GGA-PBEsol predicts that CuAl4 (Ccce, No. 68) (at 2.5 GPa) has a calculated band gap of 0.00 eV. GGA-PBE gives InCu7O4 (C2/m) (remark: without LO-TO splitting) a top optical phonon of 626 cm⁻¹. r²SCAN gives In2NSb (P3m1, No. 156) an energy of formation of 0.12 eV per atom. PET-OMat-S (machine-learned potential) gives CoNiSi4 (R-3m, No. 166) (+3% uniaxial strain along [0001]) a volume of 13.1 Å³ per atom. PBE+D3(BJ) predicts that ZnO (F-43m) has a shear modulus (Hill average) of 37.05 GPa, a Young's modulus (Hill average) of 101.9 GPa, an elastic constant C11 of 159.5 GPa, an elastic constant C12 of 123.6 GPa and an elastic constant C44 of 59.95 GPa. As measured, ZnO (P63mc) has a Young's modulus of 127 GPa. As measured, ZnO (wurtzite, P63mc) has a shear modulus of 46 GPa (Voigt average from measured single-crystal stiffnesses). GGA-PBE gives GaInN2 (P-4m2, No. 115) a calculated band gap of 0.19 eV. When In0.5Ga0.5N (alloy, wurtzite, P63mc) is measured, the band gap is 1.75 eV (film, 295 K, optical absorption). GGA-PBEsol gives TiSi2O6 (C2, No. 5) a mean distance from the Ti site to its 4 nearest neighbours of 1.804 Å. r²SCAN gives MgSc2PbO6 (Imm2, No. 44) a hole mass (harmonic mean over directions) of 1.208 m_e. GGA-PBE gives ScGaN2 (R-3m, No. 166) (+0.5% biaxial strain in the (10-10) plane) a static permittivity of 56.3. GGA-PBEsol gives Pd3NiGe2Si2 (Pm, No. 6) (+1% biaxial strain in the (001) plane) a volume of 14.7 Å³ per atom. RPBE predicts that BaPdNiAs2 (I-4m2) has a density of states within about 0.2 eV of the Fermi level of 0.760 states/eV per atom. SevenNet-0 (machine-learned potential) predicts that BaCa2PbO (P4/mmm, No. 123) (+1% biaxial strain in the (100) plane) has an energy relative to the unstrained cell of 0.967 meV/atom and a mean in-plane stress, positive in tension of 0.550 GPa.